Simulation summary

rev-vdW-DF2 run on 4H-SnS2 finished: V/N = 23.2 Å³/atom
DFT-r2SCAN run on rhombohedral Ag3LuBr6 (space group R3) finished: V/N = 28.2 Å³/atom
DFT-PBEsol run on orthorhombic FrK4Br5 (space group Immm), uniaxially strained by +3.6% along [010] finished: V/N = 39.4 Å³/atom
DFT-r2SCAN run on trigonal CdCo2O3 (space group P3m1) (remark: not the ground state) finished: V/N = 13.1 Å³/atom
DFT-PBEsol run on HfTiCu (space group I4mm), -1.5% uniaxial strain along [100] finished: V/N = 16.4 Å³/atom
DFT-r2SCAN run on rhombohedral InAl3As2Sb2 (space group R3m), pressure: 3 GPa finished: V/N = 26.3 Å³/atom
DFT-r2SCAN run on chalcostibite CuSbS2 (space group Pnma), -2.4% biaxial strain in the (100) plane finished: V/N = 20.2 Å³/atom [observed: unstrained CuSbS2 (Pnma): volume 20.70 Å³/atom (diffraction)]
DFT-HSE06 run on orthorhombic Li2CdGeS2Te2 (space group Fmm2) finished: V/N = 25.8 Å³/atom
rVV10 run on SnSe2 (space group I4/mmm) finished: V/N = 26.1 Å³/atom [observed: SnSe2 (P-3m1): volume 25.64 Å³/atom (diffraction)]
PBEsol+D3(BJ) run on 2H-SiC (space group P63mc) finished: V/N = 10.3 Å³/atom [observed: volume 10.34 Å³/atom (diffraction)]
DFT-HSE06 run on SrCo2Ge2 (space group I4/mmm) finished: V/N = 17.3 Å³/atom
MACE-MPA-0 (machine-learned potential) run on tetragonal BaPtIn5 (space group P4/mmm) finished: V/N = 27.0 Å³/atom
DFT-PBEsol run on tetragonal CaSnTe2 (space group P4/mmm) finished: V/N = 31.2 Å³/atom
DFT-r2SCAN run on orthorhombic Ga2AlBP4 (space group Amm2), uniaxially strained by -4.5% along [010] finished: V/N = 17.6 Å³/atom
r²SCAN+D3(BJ)+SOC run on rhombohedral Cd2HgCu2S5 (space group R3m) finished: V/N = 21.4 Å³/atom
DFT-PBEsol run on rhombohedral Mg3HgO4 (space group R-3m) finished: V/N = 10.6 Å³/atom
DFT-PBEsol run on monoclinic BeZn2CdSeTe3 (space group Pm) finished: V/N = 26.4 Å³/atom
DFT-r2SCAN run on orthorhombic HfZrPd4 (space group Cmmm) finished: V/N = 17.0 Å³/atom
r²SCAN+D3(BJ)-ATM run on tetragonal SrCaHf2N4 (space group P4mm) finished: V/N = 16.1 Å³/atom
DFT-PBEsol run on orthorhombic K2PdF3Br (space group Amm2) finished: V/N = 20.0 Å³/atom
DFT-r2SCAN run on CdHg6Te7 (space group R3m) finished: V/N = 35.5 Å³/atom
DFT-r2SCAN run on Cu3Au-type VPt3 finished: V/N = 14.8 Å³/atom [observed: volume 14.49 Å³/atom (diffraction)]
HSE12 run on AcSCl (space group F-43m), -0.5% biaxial strain in the (111) plane finished: V/N = 28.8 Å³/atom
DFT-PBEsol run on tetragonal Rh3Co2 (space group I4/mmm) finished: V/N = 12.3 Å³/atom
DFT-HSE06 run on black orthorhombic CsPbI3, biaxially strained by +1% in the (001) plane finished: V/N = 48.0 Å³/atom [observed: unstrained CsPbI3 (Pnma): volume 44.39 Å³/atom (293 K, diffraction)]
DFT-HSE06 run on tetragonal Pt2AuCu3 (space group P4/mmm) finished: V/N = 13.9 Å³/atom
DFT-PBEsol run on orthorhombic HfNb2TaC4 (space group Pmm2) finished: V/N = 11.3 Å³/atom
DFT-PBEsol run on orthorhombic Cd2ZnS2Te (space group Imm2) finished: V/N = 25.6 Å³/atom
DFT-HSE06 run on tetragonal Pb4CdS5 (space group I4) finished: V/N = 25.6 Å³/atom
PET-OMat-S (machine-learned potential) run on layered LiNbO2, biaxially strained by +1.6% in the (11-20) plane finished: V/N = 10.1 Å³/atom [observed: unstrained LiNbO2 (P63/mmc): volume 9.66 Å³/atom (diffraction)]
PET-MAD-S 1.6 (machine-learned potential) run on AlB3PNAs2 (space group Cm) finished: V/N = 12.7 Å³/atom
r²SCAN+D3(BJ) run on cubic CaAgP (space group F-43m) finished: V/N = 21.5 Å³/atom [observed: CaAgP (P-62m): volume 19.93 Å³/atom (diffraction)]